{"compound": "Rb2Cs2HFBr2", "space_group": "P2/m, monoclinic", "method": "DD-RSH-CAM", "calculated E_g [eV]": 6.39}
{"compound": "Zn3PdRh2", "space_group": "P4/mmm, tetragonal", "system": "+1% biaxial strain in the (100) plane, other dimensions held", "method": "DFT-LDA", "density of states within about 0.2 eV of the Fermi energy [states/eV per atom]": 0.442}
{"compound": "GaAl4NAs4", "space_group": "I-4, tetragonal", "method": "PET-OMAD-S (machine-learned potential)", "formation enthalpy [eV atom⁻¹]": -0.52}
{"compound": "ZnMg3Se4", "space_group": "P-43m, cubic", "system": "at 10 GPa", "method": "DFT (r2SCAN)", "remark": "without LO-TO splitting", "maximum zone-center phonon frequency (no LO-TO splitting) [cm⁻¹]": 365}
{"compound": "Al2Pt3Mo", "space_group": "P4/mmm, tetragonal", "method": "WC", "remark": "doubtful: it includes the strain energy of another functional's geometry", "formation enthalpy [eV atom⁻¹]": -0.71}
{"compound": "RuO2", "space_group": "P42/mnm", "system": "+1.12% shear strain between [100] and [001]", "method": "DFT (r2SCAN)", "resistivity ρ at 300 K [μΩ-cm]": 32.1, "lab value": "unstrained RuO2 (P42/mnm): resistivity = 36.1 μΩ cm (single crystal, 300 K)"}
{"compound": "ZnNaCs2F6", "space_group": "Fm-3m, cubic", "method": "HSEsol", "remark": "without LO-TO splitting", "maximum zone-center phonon frequency (no LO-TO splitting) [cm⁻¹]": 418}
{"compound": "SnCsCO3F", "space_group": "P-6m2, hexagonal", "method": "EV93", "directional harmonic mean hole mass ⟨1/m_h*⟩⁻¹ [m_0]": 0.631}
{"compound": "cubic double perovskite WZnBa2O6", "system": "+1.2% biaxial strain in the (110) plane", "method": "HSE06+BSE", "lowest direct exciton binding energy [eV]": 0.915, "E_opt (first bright exciton) [eV]": 4.155, "BSE refractive index at 589 nm": 2.275}
{"compound": "HfAg2Cl6", "space_group": "R-3, rhombohedral", "method": "DFT-LDA", "directional harmonic mean hole mass ⟨1/m_h*⟩⁻¹ [m_0]": 2.096}
{"compound": "Sc2Au2CuZnAl2", "space_group": "P-4m2", "method": "DFT (PBEsol)", "density of states within about 0.2 eV of the Fermi energy [states/eV per atom]": 0.238, "arithmetic mean of the Voigt and Reuss shear moduli [GPa]": 35.39, "VRH Young's modulus [GPa]": 96.67, "elastic constant C11 [GPa]": 188.0, "elastic constant C12 [GPa]": 60.16, "elastic constant C13 [GPa]": 112.0}
{"compound": "Zr2ScN3", "space_group": "P-3m1, trigonal", "method": "PET-OMat-S (machine-learned potential)", "elastic constant C44 [GPa]": 158.5, "Poisson's ratio (Voigt–Reuss–Hill average)": 0.229, "polycrystalline longitudinal elastic wave velocity v_l [km/s]": 8.158, "shear sound speed (polycrystalline) [km/s]": 4.838, "Debye temperature derived from elastic moduli [K]": 698.3}
{"compound": "Pt3Pd2", "space_group": "P-3m1", "system": "on the lattice of Pt3Au2", "method": "DFT (r2SCAN)", "average nearest-neighbor distance [Å]": 2.794, "⟨d⟩ from the Pd site to its 12 NNs [Å]": 2.832}
{"compound": "RhAgS2", "space_group": "P-3m1, trigonal", "method": "DFT (PBEsol)", "softest optical mode frequency at q = 0 (negative if unstable) [cm⁻¹]": 34.94}
{"compound": "Al5P3As2", "space_group": "C2", "system": "on the lattice of Ga5P3As2", "method": "DD-RSH-CAM", "calculated E_g [eV]": 2.28}
{"compound": "HfTi3C2N2", "space_group": "Cmmm, orthorhombic", "system": "on the lattice of Ti3NbC2N2", "method": "r2SCAN+SOC", "density of states within about 0.2 eV of the Fermi energy [states/eV per atom]": 0.303}